First-principles data

[SevenNet-l3i5 (machine-learned potential)] MnFePtCo (Pmmm): volume = 13 Å³/atom
[PET-MAD-S 1.6 (machine-learned potential)] 18H-silicon carbide (P3m1), under biaxial strain of -1% in the (11-20) plane: volume = 10 Å³/atom; vs lab value: unstrained SiC (24-layer polytype, R3m): volume 10.37 Å³/atom (diffraction)
[DFT-PBEsol] GeSi5 (C2/m), +1% uniaxial strain parallel to [010]: volume = 21 Å³/atom
[DFT-r2SCAN] Si3C (P-4m2), under biaxial strain of +1.2% in the (001) plane: volume = 15 Å³/atom
[PET-OMat-S+D3(BJ) (machine-learned potential)] HgSnS3 (R-3): volume = 23 Å³/atom
[DFT-PBEsol] SnSi11 (Cm): volume = 21 Å³/atom
[DFT (LDA)] BaAu2 (P6/mmm): volume = 26 Å³/atom; vs lab value: volume 27.44 Å³/atom (diffraction)
[PET-OMat-S (machine-learned potential)] Cs2AgBiBr6 (P4/mmm): volume = 39 Å³/atom
[MACE-MPA-0+D3(BJ) (machine-learned potential)] Sr2CaZr2O7 (I4mm): volume = 15 Å³/atom
[DFT-PBEsol] LiCuGa2S4 (Ama2): volume = 19 Å³/atom
[DFT-PBE] In6AlSb7 (R3), under biaxial strain of -3.6% in the (0001) plane: volume = 34 Å³/atom
[LAK] BaCaHf2O6 (P4/mmm), at 3 gigapascals: volume = 14 Å³/atom
[SevenNet-0 (machine-learned potential)] CaS3 (Pmm2): volume = 21 Å³/atom
[PET-OMat-S (machine-learned potential)] Mn2HgGe (Pmmm): volume = 16 Å³/atom
[PET-OMAD-S (machine-learned potential)] AlWCAs (P3m1): volume = 16 Å³/atom
[DFT-PBE] LaScAl2O6 (Imm2): volume = 10 Å³/atom
[r²SCAN+D3(BJ)-ATM] CdHg3Te4 (P-4m2): volume = 35 Å³/atom
[PET-OMat-S (machine-learned potential)] Al2PBr (R-3m), at 1.5 gigapascals: volume = 20 Å³/atom
[PET-OMAD-S (machine-learned potential)] Ag3NbSe4 (Ima2): volume = 25 Å³/atom
[DFT-PBE] AgCuH2O2 (P-4m2): volume = 10 Å³/atom
[DFT-PBE] Pd3Cu (Cmmm), under biaxial strain of -1.6% in the (001) plane: volume = 14 Å³/atom
[DFT-PBEsol] CdSc2S4 (Fd-3m): volume = 22 Å³/atom
[PET-MAD-S 1.6 (machine-learned potential)] Si6Ge3CSn2 (P1), under biaxial strain of +2% in the (010) plane: volume = 21 Å³/atom
[DFT-PBE] Pb2GeSi5 (Cm): volume = 25 Å³/atom